Compound, Space group, experiment, Theory, Remark, Result
PtS2, P63mc, -, r2SCAN+D3(BJ), -, photon energy at which the absorption coefficient reaches 10 μm⁻¹ 1.674 eV; reflectance at 589 nm 46.91 %; refractive index at a wavelength of 589 nm 4.723; 589 nm extinction coefficient 1.684; refractive index at a wavelength of 193 nm 2.158; 193 nm extinction coefficient 1.071
Zn4As5P3, P1, -, evGW0@r2SCAN, -, photon energy at which the absorption coefficient reaches 10 μm⁻¹ 2.815 eV; reflectance at 589 nm 28.75 %; refractive index at a wavelength of 589 nm 3.312; 589 nm extinction coefficient 0.000; refractive index at a wavelength of 193 nm 2.385; 193 nm extinction coefficient 2.622
orthorhombic RbCsAu4P2, F222, -, rMGGAC, -, photon energy at which the absorption coefficient reaches 10 μm⁻¹ 1.805 eV; reflectance at 589 nm 33.04 %; refractive index at a wavelength of 589 nm 3.559; 589 nm extinction coefficient 0.688; refractive index at a wavelength of 193 nm 1.411; 193 nm extinction coefficient 0.998
monoclinic Cd4ZnHgS6, Cm, -, HSE12, -, photon energy at which the absorption coefficient reaches 10 μm⁻¹ 3.463 eV; reflectance at 589 nm 18.32 %; refractive index at a wavelength of 589 nm 2.497; 589 nm extinction coefficient 0.003; refractive index at a wavelength of 193 nm 2.640; 193 nm extinction coefficient 0.930
monoclinic Cd4S3Se, Cm, "CdSe0.25S0.75 (alloy, P63mc): refractive index = 2.32 (film, transmission)", r2SCAN, -, photon energy at which the absorption coefficient reaches 10 μm⁻¹ 2.994 eV; reflectance at 589 nm 19.36 %; refractive index at a wavelength of 589 nm 2.549; 589 nm extinction coefficient 0.224; refractive index at a wavelength of 193 nm 2.119; 193 nm extinction coefficient 1.774
triclinic Mg3ZnCd2S4Se2, P1, -, r2SCAN, -, photon energy at which the absorption coefficient reaches 10 μm⁻¹ 3.927 eV; reflectance at 589 nm 16.41 %; refractive index at a wavelength of 589 nm 2.362; 589 nm extinction coefficient 0.000; refractive index at a wavelength of 193 nm 2.377; 193 nm extinction coefficient 1.447
RaNaAgSiS4, C2, -, HSE12s, -, photon energy at which the absorption coefficient reaches 10 μm⁻¹ 4.316 eV; reflectance at 589 nm 15.89 %; refractive index at a wavelength of 589 nm 2.326; 589 nm extinction coefficient 0.000; refractive index at a wavelength of 193 nm 2.693; 193 nm extinction coefficient 1.474
monoclinic Ag4Hg2SiGeS8, Pm, -, r2SCAN, -, photon energy at which the absorption coefficient reaches 10 μm⁻¹ 2.351 eV; reflectance at 589 nm 24.83 %; refractive index at a wavelength of 589 nm 2.954; 589 nm extinction coefficient 0.289; refractive index at a wavelength of 193 nm 2.159; 193 nm extinction coefficient 1.479
rutile GeO2, P42/mnm, "refractive index = 2.05 (tetragonal, rutile)", SCAN, -, photon energy at which the absorption coefficient reaches 10 μm⁻¹ 4.742 eV; reflectance at 589 nm 11.58 %; refractive index at a wavelength of 589 nm 2.031; 589 nm extinction coefficient 0.000; refractive index at a wavelength of 193 nm 2.295; 193 nm extinction coefficient 0.297
tetragonal B4C2SeS, I-4, -, DD-r2SCANH, -, photon energy at which the absorption coefficient reaches 10 μm⁻¹ 4.914 eV; reflectance at 589 nm 22.30 %; refractive index at a wavelength of 589 nm 2.790; 589 nm extinction coefficient 0.002; refractive index at a wavelength of 193 nm 4.294; 193 nm extinction coefficient 1.028
monoclinic Hg2Zn8S2Te5Se3, C2, -, PBEsol, -, photon energy at which the absorption coefficient reaches 10 μm⁻¹ 1.752 eV; reflectance at 589 nm 30.24 %; refractive index at a wavelength of 589 nm 3.346; 589 nm extinction coefficient 0.546; refractive index at a wavelength of 193 nm 1.720; 193 nm extinction coefficient 2.404
monoclinic BaCoSe2O8, C2/m, -, HSE06, -, photon energy at which the absorption coefficient reaches 10 μm⁻¹ 6.858 eV; reflectance at 589 nm 6.632 %; refractive index at a wavelength of 589 nm 1.694; 589 nm extinction coefficient 0.000; refractive index at a wavelength of 193 nm 1.945; 193 nm extinction coefficient 0.054
monoclinic Rh2BiPS2, P21, -, PBEsol, -, photon energy at which the absorption coefficient reaches 10 μm⁻¹ 1.163 eV; reflectance at 589 nm 52.03 %; refractive index at a wavelength of 589 nm 4.612; 589 nm extinction coefficient 2.639; refractive index at a wavelength of 193 nm 1.492; 193 nm extinction coefficient 1.888
Na2Sb2Se3S, Pm, -, r2SCAN, -, photon energy at which the absorption coefficient reaches 10 μm⁻¹ 2.078 eV; reflectance at 589 nm 38.69 %; refractive index at a wavelength of 589 nm 4.233; 589 nm extinction coefficient 0.480; refractive index at a wavelength of 193 nm 0.615; 193 nm extinction coefficient 1.695
triclinic CuAg3N4C4O4, P-1, -, rev-vdW-DF2, -, photon energy at which the absorption coefficient reaches 10 μm⁻¹ 2.753 eV; reflectance at 589 nm 19.43 %; refractive index at a wavelength of 589 nm 2.577; 589 nm extinction coefficient 0.022; refractive index at a wavelength of 193 nm 1.284; 193 nm extinction coefficient 1.167
rhombohedral TiSn3S6Se2, R-3m, -, HLE17, -, photon energy at which the absorption coefficient reaches 10 μm⁻¹ 1.307 eV; reflectance at 589 nm 29.78 %; refractive index at a wavelength of 589 nm 3.050; 589 nm extinction coefficient 0.986; refractive index at a wavelength of 193 nm 1.931; 193 nm extinction coefficient 2.209
SnS, P21/m, "SnS (orthorhombic): refractive index = 3.6 (single crystal, infrared, extrapolated to zero wavelength, excluding lattice and free-carrier parts, infrared reflection)", M06-SX, -, photon energy at which the absorption coefficient reaches 10 μm⁻¹ 1.801 eV; reflectance at 589 nm 48.57 %; refractive index at a wavelength of 589 nm 5.166; 589 nm extinction coefficient 1.470; refractive index at a wavelength of 193 nm 1.322; 193 nm extinction coefficient 2.236
tetragonal Cs2CdTiO4, I-4, -, r2SCAN50+SOC, -, photon energy at which the absorption coefficient reaches 10 μm⁻¹ 8.549 eV; reflectance at 589 nm 6.292 %; refractive index at a wavelength of 589 nm 1.670; 589 nm extinction coefficient 0.000; refractive index at a wavelength of 193 nm 1.839; 193 nm extinction coefficient 0.000
triclinic InGa3S6, P1, -, r2SCAN, -, photon energy at which the absorption coefficient reaches 10 μm⁻¹ 3.487 eV; reflectance at 589 nm 20.05 %; refractive index at a wavelength of 589 nm 2.622; 589 nm extinction coefficient 0.000; refractive index at a wavelength of 193 nm 2.506; 193 nm extinction coefficient 1.730
cubic Mg4Te3SO16, P-43m, -, PBEsol, -, photon energy at which the absorption coefficient reaches 10 μm⁻¹ 3.887 eV; reflectance at 589 nm 4.657 %; refractive index at a wavelength of 589 nm 1.550; 589 nm extinction coefficient 0.000; refractive index at a wavelength of 193 nm 1.690; 193 nm extinction coefficient 0.006
Ge3AsO4F3, R3, -, rev-vdW-DF2, -, photon energy at which the absorption coefficient reaches 10 μm⁻¹ 4.102 eV; reflectance at 589 nm 11.45 %; refractive index at a wavelength of 589 nm 2.023; 589 nm extinction coefficient 0.000; refractive index at a wavelength of 193 nm 1.868; 193 nm extinction coefficient 1.105
CdHg3O4, Pm, -, HSE06+D3(BJ), -, photon energy at which the absorption coefficient reaches 10 μm⁻¹ 2.383 eV; reflectance at 589 nm 22.81 %; refractive index at a wavelength of 589 nm 2.797; 589 nm extinction coefficient 0.280; refractive index at a wavelength of 193 nm 1.929; 193 nm extinction coefficient 1.183
tetragonal Ca4GeTe5, I4, -, PBEsol, -, photon energy at which the absorption coefficient reaches 10 μm⁻¹ 1.832 eV; reflectance at 589 nm 28.44 %; 589 nm extinction coefficient 0.380; refractive index at a wavelength of 193 nm 1.371; 193 nm extinction coefficient 2.126
MgZn2Se2Te, Cm, -, HSE06, -, photon energy at which the absorption coefficient reaches 10 μm⁻¹ 3.785 eV; reflectance at 589 nm 18.80 %; refractive index at a wavelength of 589 nm 2.531; 589 nm extinction coefficient 0.003; refractive index at a wavelength of 193 nm 2.292; 193 nm extinction coefficient 2.218
orthorhombic CdGeAsP, I212121, -, PBEsol, -, photon energy at which the absorption coefficient reaches 10 μm⁻¹ 1.451 eV; reflectance at 589 nm 42.03 %; refractive index at a wavelength of 589 nm 3.762; 589 nm extinction coefficient 1.812; refractive index at a wavelength of 193 nm 1.223; 193 nm extinction coefficient 2.447
Hf2Ti4SiGeO16, Immm, -, PBEsol, -, photon energy at which the absorption coefficient reaches 10 μm⁻¹ 3.035 eV; reflectance at 589 nm 21.61 %; refractive index at a wavelength of 589 nm 2.737; 589 nm extinction coefficient 0.004; refractive index at a wavelength of 193 nm 2.413; 193 nm extinction coefficient 1.255
tetragonal LiGaSe2, I-42d, -, r2SCAN, -, photon energy at which the absorption coefficient reaches 10 μm⁻¹ 3.369 eV; reflectance at 589 nm 19.36 %; refractive index at a wavelength of 589 nm 2.571; 589 nm extinction coefficient 0.000; refractive index at a wavelength of 193 nm 2.171; 193 nm extinction coefficient 1.714
tetragonal BaSiN2, I-42d, -, HSE06, -, photon energy at which the absorption coefficient reaches 10 μm⁻¹ 3.959 eV; reflectance at 589 nm 15.45 %; refractive index at a wavelength of 589 nm 2.295; 589 nm extinction coefficient 0.000; refractive index at a wavelength of 193 nm 2.583; 193 nm extinction coefficient 0.906
monoclinic CaMgSn2P4O16, C2/m, -, HSE06, -, photon energy at which the absorption coefficient reaches 10 μm⁻¹ 6.656 eV; reflectance at 589 nm 5.959 %; refractive index at a wavelength of 589 nm 1.646; 589 nm extinction coefficient 0.000; refractive index at a wavelength of 193 nm 1.936; 193 nm extinction coefficient 0.065
zircon-type LuVO4, I41/amd, -, SCAN+rVV10, -, photon energy at which the absorption coefficient reaches 10 μm⁻¹ 3.996 eV; reflectance at 589 nm 15.53 %; refractive index at a wavelength of 589 nm 2.300; 589 nm extinction coefficient 0.000; refractive index at a wavelength of 193 nm 2.295; 193 nm extinction coefficient 1.094
3R-LaCuO2, -, -, TASK, -, photon energy at which the absorption coefficient reaches 10 μm⁻¹ 3.695 eV; reflectance at 589 nm 12.34 %; refractive index at a wavelength of 589 nm 2.083; 589 nm extinction coefficient 0.000; refractive index at a wavelength of 193 nm 1.966; 193 nm extinction coefficient 0.406
rhombohedral Ag3AsO4, R3c, -, HSE06, doubtful, photon energy at which the absorption coefficient reaches 10 μm⁻¹ 4.347 eV; reflectance at 589 nm 10.56 %; refractive index at a wavelength of 589 nm 1.962; 589 nm extinction coefficient 0.021; refractive index at a wavelength of 193 nm 2.150; 193 nm extinction coefficient 0.531